compound & space group & case & experiment & functional & remark & result \\
\hline
ZrSi & Fm-3m & - & ZrSi (Cmcm): volume = 17.49 Å³/atom (diffraction) & rVV10 & - & V/N 20.0 A^3/atom \\
nickel disilicide & Fm$\bar{3}$m, cubic & uniaxial [001] strain of -4.5%, laterally clamped & - & PBE & - & density of states within about 0.2 eV of the Fermi energy 0.287 states/eV per atom; mean carrier speed at the Fermi energy 6.581 10⁵ m/s; strain energy E$_s$ 15.56 meV atom⁻¹; tension-positive uniaxial stress -8.689 GPa \\
BaHgF$_2$Cl$_2$ & R$\bar{3}$m, rhombohedral & - & - & HSE06@PBE & - & computed bandgap 4.53 eV \\
ordered Hf$_{0.25}$Zr$_{0.75}$O$_2$ & Pmm2, orthorhombic & +3% equibiaxial strain in (010) & - & PBE & - & V/N 11.9 A^3/atom \\
ZrSnSe4 & P2/m & on the lattice of ZrSnS4 & - & LDA & - & density of states within about 0.2 eV of the Fermi energy 0.244 states/eV per atom \\
Ba$_3$ZrSn$_2$O$_9$ & P4/mmm, tetragonal & +1% [001] uniaxial strain & - & PBEsol & - & average strain perpendicular to the loading direction -0.222 % \\
TaW$_3$ & Pm$\bar{3}$n, cubic & - & - & PBEsol & - & computed bandgap 0.00 eV \\
ordered Ba$_{0.5}$Sr$_{0.5}$Hf$_{0.5}$Ti$_{0.5}$O$_3$ & F$\bar{4}$3m, cubic & -0.75% equibiaxial strain in (001) & - & mBJ & - & computed bandgap 3.61 eV \\
Cd$_2$ZnF$_6$ & Immm, orthorhombic & external pressure of 12 GPa & - & rev-vdW-DF2 & - & a 3.670 angstrom; unit-cell edge length b 5.182 angstrom; c 10.80 angstrom; calculated density 6.532 g cm⁻³; mean nearest-neighbor separation 2.169 angstrom; minimum distance from F to its nearest neighbors 2.123 angstrom \\
VSn3S6Se2 & P2/m & -1.6% biaxial strain in the (001) plane & - & PBE+D3(BJ) & - & computed bandgap 0.00 eV \\
ordered In$_{0.5}$Al$_{0.5}$N & Pmn2$_1$, orthorhombic & (001) in-plane biaxial strain of +3%, no out-of-plane cell relaxation & - & PET-MAD-S 1.6 (machine-learned potential) & - & strain energy E$_s$ 28.99 meV atom⁻¹; average of the two in-plane principal stresses (tension taken as positive) 11.36 GPa \\
anatase-type SnO2 & I41/amd & - & SnO2 (P42/mnm): volume = 11.92 Å³/atom (diffraction) & vdW-DF2 & - & V/N 15.4 A^3/atom \\
IrAl$_3$ & R$\bar{3}$m, rhombohedral & -0.8% [1$\bar{1}$00] uniaxial strain & - & vdW-DF-cx & doubtful & mean carrier speed at the Fermi energy 6.306 10⁵ m/s \\
Ga$_2$SeTe$_2$ & R$\bar{3}$m, rhombohedral & - & - & vdW-DF-cx & - & density of states within about 0.2 eV of the Fermi energy 0.388 states/eV per atom \\
Si$_5$C$_3$ & P$\bar{4}$3m, cubic & -3% equibiaxial strain in (001) & - & PET-OMat-S (machine-learned potential) & without LO-TO splitting & top zone-centre optical mode 716 cm⁻¹ \\
Ge$_2$Sc$_2$Te$_5$ & P$\bar{3}$m1, trigonal & +1% [1$\bar{1}$00] uniaxial strain & - & GLLB-SC & - & computed bandgap 1.27 eV \\